At the PBE level, Heusler MgNi2In (space group Fm-3m) (-0.75% biaxial strain in the (001) plane) shows a volume of 14.8 Å³/atom. At the PET-OMat-S (machine-learned potential) level, ErYAgCd (space group F-43m) shows a volume of 24.9 Å³/atom. According to HSEsol, a nanosheet of CoPS₃ has a largest spin moment on one atom of 0.244 μB. According to PBEsol, SiSn (space group Imm2) has a volume of 26.9 Å³/atom. At the PBEsol level, Mn3Co6Ga2Sn (space group P-3m1) (-3.6% uniaxial strain along [0001]) shows a lattice constant a of 4.077 Å, a lattice constant c of 9.586 Å, a density of 9.345 g/cm³, a mean distance to the nearest neighbour of 2.354 Å, a shortest distance from Mn to its first shell of neighbours of 2.319 Å and a longest distance from Mn to its first shell of neighbours of 2.878 Å. At the SCAN level, orthorhombic ScZrTaV (space group #25) shows a density of states within about 0.2 eV of the Fermi level of 0.983 states/eV per atom and a mean Fermi velocity of 3.318 10⁵ m/s. At the EAM (force field) level, Co2Au3 (space group R-3m) shows an elastic constant C44 of 40.05 GPa, a Poisson's ratio (Hill average) of 0.385, a longitudinal speed of sound in a polycrystal of 3.834 km/s, a transverse speed of sound in a polycrystal of 1.659 km/s and an elastic Debye temperature of 227.5 K. At the MACE-MPA-0 (machine-learned potential) level, rhombohedral CdSnO₃ (space group #155) (biaxially strained by -3% in the (0001) plane) shows a volume of 13.0 Å³/atom. In experiments on unstrained Si3N4 (β (hP14), P63/m), a = 7.608, c = 2.911 Å. In experiments on unstrained Si3N4 (β, P63/m), the density is 3200 kg/m³, or 3.2 g/cm³. At the PBE level, beta-Si₃N₄ (+4.5% uniaxial strain parallel to [112̄0]) shows a lattice constant c of 2.913 Å, a density of 3.069 g/cm³, a mean distance to the nearest neighbour of 1.750 Å, a shortest distance from Si to its first shell of neighbours of 1.742 Å, a longest distance from Si to its first shell of neighbours of 1.777 Å and a mean transverse strain of -1.153 %. When unstrained LiAlH4 (P21/c) is measured, the volume is 11.47 Å³/atom (diffraction). According to PET-OMAD-S+D3(BJ) (machine-learned potential), tetragonal LiAlH₄ (space group #88) (-1% uniaxial strain parallel to [001]) has a volume of 7.8 Å³/atom. According to PBE+U, BiCr2SbO6 (space group R3) has a formation energy of -1.97 eV/atom. At the r2SCAN level, AlRe3 (space group Fm-3m) (remark: doubtful: it includes the strain energy of another functional's geometry) shows a formation energy of -0.05 eV/atom. According to LAK, TiVSi2 (space group Cmmm) (at 12 GPa) has a density of states at the Fermi level of 0.566 states/eV per atom and a mean Fermi velocity of 3.886 10⁵ m/s. According to AM05, trigonal NbVN₂ (space group #156) (+1% biaxial strain parallel to (0001), zero out-of-plane strain) has a calculated band gap of 0.00 eV. At the SevenNet-0 (machine-learned potential) level, trigonal Cu₂ZnSnO₄ (space group #164) (biaxially strained by -1.5% in the (0001) plane) shows an energy relative to the unstrained cell of 2.349 meV/atom and a mean in-plane stress, positive in tension of -1.825 GPa. According to SevenNet-l3i5 (machine-learned potential), Hf3ZrO8 (space group I-42m) has a formation energy of -3.45 eV/atom. At the EAM (force field) level, hcp Au (space group #194) (biaxially strained by +0.8% in the (112̄0) plane) shows an energy relative to the unstrained cell of 1.187 meV/atom and a mean in-plane stress, positive in tension of 1.443 GPa. According to LDA, cubic Li₂Y (space group #227) has a density of states within about 0.2 eV of the Fermi level of 0.860 states/eV per atom, a shear modulus (Hill average) of 9.11 GPa, a Young's modulus (Hill average) of 24.62 GPa, an elastic constant C11 of 42.96 GPa, an elastic constant C12 of 19.94 GPa and an elastic constant C44 of 7.79 GPa. According to PET-MAD-S 1.6 (machine-learned potential), GaAl2F9 (space group P-3m1) has a shear modulus (Hill average) of 72.89 GPa, a Young's modulus (Hill average) of 184.0 GPa, an elastic constant C11 of 219.9 GPa, an elastic constant C12 of 68.62 GPa, an elastic constant C13 of 97.26 GPa and an elastic constant C33 of 195.1 GPa. At the optB88-vdW level, rhombohedral BiSbSe₂Te (space group #160) (remark: doubtful: the gap is so narrow that the bands may be inverted) shows an electron effective mass of 0.23 m_e. At the PBE level, V13Fe8Al9 (space group R3m) shows a largest spin moment on one atom of 0.480 μB. According to MACE-MPA-0 (machine-learned potential), anti-bixbyite Be₃P₂ has a volume of 13.2 Å³/atom. According to PBE, ScAl2BN4 (space group Pm) has a volume of 10.2 Å³/atom. According to PET-OMat-S+D3(BJ) (machine-learned potential), monoclinic Cu₄SiCS₆ (space group #5) has a formation energy of -0.15 eV/atom.